Crystal; Space group; Case; Method; Remark; Result; measured
B2 TiAu; Pm-3m; -; PBE; -; "density of states within about 0.2 eV of the Fermi level 1.210 states/eV per atom; mean Fermi velocity 2.720 10⁵ m/s; spin polarisation near the Fermi level 25.70 %; largest spin moment on one atom 0.689 μB"; TiAu (orthorhombic Pmma): ordered moment = 0.15 μB (for Ti, neutron diffraction)
tin ditelluride; P-3m1; -; LDA; -; "density of states within about 0.2 eV of the Fermi level 0.520 states/eV per atom; mean Fermi velocity 9.801 10⁵ m/s"; -
wurtzite ZnSe; P63mc; -; Stillinger-Weber (force field); -; elastic constant C44 25.07 GPa; -
BiSbSe2Te; -; sheet, +4% uniaxial strain along a shortest lattice vector, other dimensions held; HSE06; -; calculated band gap 1.12 eV; -
Re2Sn2S7Se; P3m1; -; PBE+D3(BJ); -; density of states within about 0.4 eV of the Fermi level 0.348 states/eV per atom; -
VC; P-6m2; -2% biaxial strain in the (0001) plane; PBEsol; -; net moment 0.22 μB/atom; -
Ag3Hg intermetallic; Pm-3m; -; vdW-DF-cx; -; volume 17.6 Å³/atom; -
cesium molybdenum manganese oxide CsMoMn3O9; P-6c2; -; r²SCAN; -; calculated gap between filled and empty bands at the mesh's k-points, which can be wider than the band gap (0 if under 0.1 eV) 0.00 eV; -
wurtzite carborundum; -; -0.5% uniaxial deformation along [0001]; LDA; without LO-TO splitting; top optical phonon 855 cm-1; unstrained SiC (3-layer polytype, F-43m): highest zone-centre phonon = 795 cm⁻¹ (Raman)
wurtzite cadmium monosulfide; -; -; PBE0; -; calculated band gap 2.82 eV; band gap = 2.58 eV (at 1.3 K)
ZrTiGe2; R-3m; +1.6% uniaxial strain along [0001]; PBE; -; volume 19.1 Å³/atom; -
SiTi; I-4m2; -; SevenNet-l3i5 (machine-learned potential); -; volume 15.8 Å³/atom; -